- rutile GeO2 (space group P42/mnm, no. 136), initial symmetry Pnnm: PBEsol elastic stiffness constant C33 534.4 GPa, elastic stiffness constant C44 140.9 GPa, energy relative to the rutile phase 0.000 meV atom⁻¹, Poisson's ratio (Hill) 0.260, aggregate compressional wave velocity VP 8.112 km/s, transverse sound velocity vt of the polycrystalline aggregate 4.623 km/s [experimental value: C33 = 599.4 GPa (single crystal, ultrasonics), C44 = 161.5 GPa (rutile structure, 298 K), Poisson's ratio = 0.256 (rutile, 293 K, Hill average of single-crystal elastic constants, ultrasonic pulse), longitudinal speed of sound = 8.56 km/s (rutile, 293 K, Hill average of single-crystal elastic constants, ultrasonic pulse), transverse speed of sound = 4.902 km/s (rutile, 293 K, Hill average of single-crystal elastic constants, ultrasonic pulse)]
- KYS2 (space group R-3m, no. 166): WC elastic stiffness constant C33 76.96 GPa, elastic stiffness constant C44 28.65 GPa, Poisson's ratio (Hill) 0.233, aggregate compressional wave velocity VP 5.253 km/s, transverse sound velocity vt of the polycrystalline aggregate 3.099 km/s, elastic Debye temperature θD 348.8 K
- RuAl6 (space group R-3): PBEsol elastic stiffness constant C33 201.7 GPa, elastic stiffness constant C44 76.09 GPa, Poisson's ratio (Hill) 0.262, aggregate compressional wave velocity VP 7.160 km/s, transverse sound velocity vt of the polycrystalline aggregate 4.069 km/s, elastic Debye temperature θD 547.4 K [experimental value: RuAl6 (Cmcm): Debye temperature = 458 K (polycrystal, calorimetric, T³ term of the heat capacity below 3 K)]
- InGaN2 (space group R-3m): PBEsol elastic stiffness constant C33 413.6 GPa, elastic stiffness constant C44 108.3 GPa, Poisson's ratio (Hill) 0.300, aggregate compressional wave velocity VP 6.328 km/s, transverse sound velocity vt of the polycrystalline aggregate 3.381 km/s, elastic Debye temperature θD 505.7 K
- AlN, (0001)-plane biaxial strain: -1%: PBEsol elastic stiffness constant C33 386.4 GPa, elastic stiffness constant C44 106.8 GPa, strain energy 3.085 meV atom⁻¹, mean biaxial stress (tension positive) -4.716 GPa, Poisson's ratio (Hill) 0.263, aggregate compressional wave velocity VP 10.66 km/s [experimental value: unstrained AlN (P63mc): C33 = 389 GPa, Poisson's ratio = 0.238 (ceramic, hot pressed, 2 um grains, 1% voids), longitudinal speed of sound = 11 km/s; unstrained AlN (wurtzite, P63mc): C44 = 120 GPa (300 K)]
- WGeSi (space group P4/nmm, no. 129): r2SCAN elastic stiffness constant C33 460.9 GPa, elastic stiffness constant C44 192.7 GPa, unscreened plasma energy averaged over polarisation directions 2.647 eV, Drude plasma frequency for light polarized in the basal plane 2.518 eV, ωp ∥ c 2.888 eV, direction-averaged resistivity scaling figure of merit (ρ0λ) 50.21 10⁻¹⁶ Ω m²
- smithsonite (ZnCO3), under 10 GPa: PBEsol elastic stiffness constant C33 199.3 GPa, elastic stiffness constant C44 59.82 GPa, Poisson's ratio (Hill) 0.332, aggregate compressional wave velocity VP 7.525 km/s, transverse sound velocity vt of the polycrystalline aggregate 3.772 km/s, elastic Debye temperature θD 612.1 K
- tetragonal SiS2: PBEsol elastic stiffness constant C33 47.66 GPa, elastic stiffness constant C44 32.20 GPa, Poisson's ratio (Hill) 0.211, aggregate compressional wave velocity VP 4.727 km/s, transverse sound velocity vt of the polycrystalline aggregate 2.860 km/s, elastic Debye temperature θD 337.5 K
- LiInO2 (space group I41/amd): PBEsol elastic stiffness constant C33 91.12 GPa, elastic stiffness constant C44 71.41 GPa, Poisson's ratio (Hill) 0.264, aggregate compressional wave velocity VP 5.510 km/s, transverse sound velocity vt of the polycrystalline aggregate 3.118 km/s, elastic Debye temperature θD 466.7 K
- wurtzite CdSe (space group P63mc, no. 186): PBEsol elastic stiffness constant C33 82.32 GPa, elastic stiffness constant C44 12.77 GPa, Poisson's ratio (Hill) 0.369, aggregate compressional wave velocity VP 3.570 km/s, transverse sound velocity vt of the polycrystalline aggregate 1.624 km/s, elastic Debye temperature θD 179.0 K [experimental value: C33 = 84.51 GPa (wurtzite, single crystal, 298 K, adiabatic), C44 = 13.2 GPa, Poisson's ratio = 0.37, longitudinal speed of sound = 3.63 km/s, transverse speed of sound = 1.54 km/s (single crystal, 300 K, piezoelectrically active shear mode), Debye temperature = 181 K]
- WTaGe2Si2 (space group P4/mmm, no. 123): PBEsol elastic stiffness constant C33 422.4 GPa, elastic stiffness constant C44 187.0 GPa, unscreened plasma energy averaged over polarisation directions 3.932 eV, Drude plasma frequency for light polarized in the basal plane 4.431 eV, direction-averaged resistivity scaling figure of merit (ρ0λ) 21.63 10⁻¹⁶ Ω m², bulk resistivity × MFP, basal plane 17.29 10⁻¹⁶ Ω m²
- Sc2InN3 (space group P-3m1): PBEsol elastic stiffness constant C33 384.5 GPa, elastic stiffness constant C44 102.2 GPa, Poisson's ratio (Hill) 0.244, aggregate compressional wave velocity VP 7.916 km/s, transverse sound velocity vt of the polycrystalline aggregate 4.609 km/s, elastic Debye temperature θD 672.1 K